Computed values

crystal	symmetry	case	functional	remark	result	experiment
Si5Ge2CSn2	Imm2	at 6 GPa	DFT-r2SCAN	-	DOS at the Fermi level 0.123 states/eV per atom	-
BaAu2PAs	I4mm	-	DFT-PBEsol	-	average DOS within approximately ±0.2 eV of the Fermi level 0.246 states/eV per atom	-
Zr5C3Si2	R-3m	-	DFT (LDA)	-	second-order elastic constant C$_{44}$ 140.8 GPa	-
wolframite-type scandium orthotantalate	-	-	DFT-PBEsol	-	calculated electronic band gap 4.14 eV	-
MgZn$_{3}$O$_{4}$	P3m1, No. 156	(0001) biaxial strain, ε = -1.6%	PET-OMat-S (machine-learned potential)	-	strain energy E$_{s}$ 4.021 meV atom⁻¹; ⟨σ$_{∥}$⟩ (tension positive) -3.359 GPa	-
GeSiN$_{2}$	Ima2, No. 46	under 2.5 GPa	SevenNet-l3i5 (machine-learned potential)	-	cell volume per atom 11.7 Å3/atom	-
CuZnAlAs$_{2}$	Pmmm, No. 47	-	DFT (LDA)	-	cell volume per atom 18.5 Å3/atom	-
h-boron nitride	P6$_{3}$/mmc, No. 194	[11$\bar{2}$0]–[1$\bar{1}$00] shear strain: +1.5%	rev-vdW-DF2	without LO-TO splitting	top zone-centre optical mode 1355 1/cm	unstrained BN (hexagonal, AA' stacking, P63/mmc): highest zone-centre phonon = 1366 cm⁻¹ (Raman spectroscopy)
In$_{2}$Ga$_{2}$SSe$_{3}$	P3m1, No. 156	(0001) biaxial strain, ε = -1%	HSE06@PBE	-	calculated electronic band gap 1.33 eV	-
La2MnCoPb2	P-4m2	-	DFT (LDA)	-	DOS at the Fermi level 1.186 states/eV per atom; spin polarisation of the electronic states near the Fermi level -3.84 %; maximum atom-resolved spin moment 3.079 Bohr magnetons	-
SnBeS$_{2}$	Cm, No. 8	-	PBE+D3(BJ)	-	volumetric mass density 4.047 g/cm3; nearest-neighbor distance averaged over all atoms 2.198 Å; unit cell dimension a 10.35 Å; lattice constant b 3.576 Å; unit cell dimension c 4.524 Å; angle between the a and c axes of the conventional cell 110.0 °	-
RhNiAuZn	F-43m	-	PET-OMat-S (machine-learned potential)	-	ΔE$_{f}$ -0.09 eV/atom	-
ScGaN$_{2}$	R$\bar{3}$m, No. 166	-	optB88-vdW	-	cell volume per atom 10.7 Å3/atom	-
kesterite copper zinc tin sulfide	-	(001) biaxial strain, ε = -0.8%	DFT-r2SCAN	-	strain energy E$_{s}$ 0.764 meV atom⁻¹; ⟨σ$_{∥}$⟩ (tension positive) -0.704 GPa	-
As2Te3	-	sheet, +2.4% biaxial strain in its plane	WC	-	E$_{vac}$ − E$_{VBM}$ 4.80 eV	-
Ge$_{4}$SSe$_{3}$	Pm, No. 6	-	HSE06@PBE	-	calculated smallest valence-to-conduction band gap at the same k-point 1.586 eV	-
Hf$_{2}$ZrAl	Pmm2, No. 25	(010) biaxial strain, ε = +0.8%	DFT-r2SCAN	-	average DOS within approximately ±0.2 eV of the Fermi level 0.786 states/eV per atom; mean Fermi velocity ⟨v$_{F}$⟩ 2.897 10⁵ m/s	-
CrMoC2	P4/mmm	-	revPBE	-	average DOS within approximately ±0.2 eV of the Fermi level 0.472 states/eV per atom; mean Fermi velocity ⟨v$_{F}$⟩ 3.897 10⁵ m/s; spin polarisation of the electronic states near the Fermi level 4.92 %; Hill-averaged shear modulus G$_{H}$ 155.8 GPa; isotropic Young's modulus in the Voigt–Reuss–Hill (VRH) scheme 395.4 GPa; second-order elastic constant C$_{11}$ 503.5 GPa	-
YAgOS	I-4m2	at 6 GPa	DFT-PBE	-	unit cell dimension a 5.135 Å; unit cell dimension c 10.41 Å; volumetric mass density 5.923 g/cm3; nearest-neighbor distance averaged over all atoms 2.451 Å; shortest S–neighbor distance in the first coordination shell 2.568 Å; longest S–neighbour distance in the first coordination sphere 2.628 Å	-
AgLiCu$_{2}$Te$_{2}$	P$\bar{3}$m1, No. 164	-	DFT-PBE	without LO-TO splitting	top zone-centre optical mode 347 1/cm	-
yellow-phase caesium lead iodide	-	-	PET-OMat-S (machine-learned potential)	-	ΔE$_{f}$ -1.18 eV/atom	formation enthalpy = -538.9 kJ/mol (solution calorimetry in DMSO)
Cu$_{4}$InGa$_{3}$O$_{8}$	P$\bar{3}$m1, No. 164	-	DFT-PBEsol	-	cell volume per atom 11.6 Å3/atom	-
ScZnAlO4	R3m	-3% biaxial strain in the (0001) plane	PW91	-	strain energy E$_{s}$ 20.29 meV atom⁻¹; ⟨σ$_{∥}$⟩ (tension positive) -10.28 GPa	-
Hf2ZrTiO8	P-42m	-1.5% biaxial strain in the (001) plane, other dimensions held	DFT-HSE06	-	calculated smallest valence-to-conduction band gap at the same k-point 5.287 eV	-